First-principles data

molybdenum trioxide-II, ε_[100] = +3%, uniaxial by HSE06 -> calculated smallest direct gap 4.543 eV [experiment: MoO3 (orthorhombic alpha-MoO3, Pnma): smallest direct gap 3.2 eV (nanostructure, diffuse reflectance spectroscopy)]
ordered ZnS0.25Te0.75 (P-43m, cubic) by HSE06 -> calculated smallest direct gap 2.019 eV, harmonic mean of the directional hole effective masses 0.260 m₀